First-principles data

| crystal | symmetry | system | functional | remark | volume per atom [Å^3/atom] | experiment |
|---|---|---|---|---|---|---|
| rock salt NbN | - | - | PBEsol | - | 10.6 | volume = 10.52 Å³/atom (diffraction) |
| orthorhombic ordered Ba₀.₅Sr₀.₅ZrO₃ | #25 | -2% uniaxial strain along [100] | rigid-ion Morse (force field) | doubtful | 14.4 | - |
| ZrSe2 | Fm-3m | - | r2SCAN+D3(BJ) | - | 23.4 | - |
| tetragonal MgLa₂O₄ | #139 | +2.4% uniaxial strain along [110] | PBE | - | 14.0 | - |
| trigonal CoAuCu₂Sn₄ | #156 | -3% uniaxial strain along [11-20] | PET-OMat-S (machine-learned potential) | - | 19.5 | - |
| CdSnP2 | P3m1 | +1% uniaxial strain along [11-20] | PBEsol | - | 25.4 | - |
| monoclinic ordered InP₀.₂₅Sb₀.₇₅ | #8 | +2.4% biaxial strain in the (010) plane | PET-OMAD-S+D3(BJ) (machine-learned potential) | - | 31.8 | - |
| orthorhombic AuScSSe | #25 | - | PBE+D3(BJ) | - | 19.8 | - |
| monoclinic LiAgFeTe₂ | #12 | - | MACE-MPA-0 (machine-learned potential) | not the ground state | 26.5 | - |
| rock salt HfN | #225 | - | LDA | - | 11.1 | volume = 11.53 Å³/atom (diffraction) |
| tetragonal PbTiO₃ | #99 | +1.2% biaxial strain in the (001) plane | LDA | - | 12.1 | unstrained PbTiO3 (P4mm): volume = 12.63 Å³/atom (diffraction) |
| TiMoS4 | P-6m2 | +1.5% uniaxial strain along [1-100] | PBE+D3(BJ) | - | 17.9 | - |
| trigonal K₃DyV₂O₈ | #164 | - | PBE+U | - | 17.2 | volume = 16.38 Å³/atom (293 K, diffraction) |
| trigonal Ga₂NP | #156 | -1% biaxial strain in the (0001) plane | PBE | - | 15.9 | - |
| 14H-SiC | - | +1% biaxial strain in the (10-10) plane | Vashishta (force field) | - | 10.5 | unstrained SiC (P3m1): volume = 10.35 Å³/atom (diffraction) |
| tetragonal ordered Si₀.₅Ge₀.₅O₂ | #109 | +1% uniaxial strain along [001] | PBEsol+D3(BJ) | - | 8.6 | - |
| cubic Ni₄N | - | +1% biaxial strain in the (110) plane | LDA | - | 9.7 | - |
| hexagonal MnTe | #194 | -2% uniaxial strain along [11-20] | MACE-MPA-0 (machine-learned potential) | not the ground state | 23.8 | unstrained MnTe (Fm-3m): volume = 26.73 Å³/atom (diffraction) |
| trigonal ordered Mg₀.₂₅Zn₀.₇₅O | #156 | - | PET-MAD-S 1.6 (machine-learned potential) | - | 11.8 | - |
| orthorhombic Pb₃GeSn₂ | #44 | +4.5% biaxial strain in the (010) plane | MACE-MPA-0 (machine-learned potential) | - | 38.1 | - |
| A15 V₃Co | - | -0.8% biaxial strain in the (001) plane | SevenNet-0 (machine-learned potential) | - | 12.5 | - |
| AlBNP | P3m1 | - | r2SCAN+rVV10 | - | 13.2 | - |
| Ga3Al5As8 | P3m1 | P3m1 order with 25% unlike pairs | MACE-MPA-0+D3(BJ) (machine-learned potential) | - | 22.9 | - |
| orthorhombic CuCoTiO₄ | #74 | - | PBEsol | - | 9.9 | - |
| monoclinic ordered In₀.₂₅Ga₀.₅Al₀.₂₅As | #8 | - | PBE | - | 25.1 | - |
| orthorhombic IrMoO₅ | #38 | +2.4% biaxial strain in the (001) plane | PBEsol | - | 13.4 | - |
| monoclinic In₃Li₅O₄ | #12 | - | vdW-DF-cx | - | 15.2 | - |
| Ni4PtSi3 | R3 | - | MACE-MPA-0 (machine-learned potential) | - | 12.1 | - |
| trigonal VWSb₂ | #164 | - | PBE | - | 21.4 | - |
| trigonal ordered CdSe₀.₅Te₀.₅ | #156 | +0.8% biaxial strain in the (0001) plane | PBE | - | 33.3 | - |
| cubic PtGe | #216 | at 4 GPa | PET-OMat-S (machine-learned potential) | - | 21.5 | PtGe (Pnma) at ambient pressure: volume = 16.08 Å³/atom (diffraction) |
| Mg3Al2SnO8 | Cm | - | MACE-MPA-0 (machine-learned potential) | - | 11.0 | - |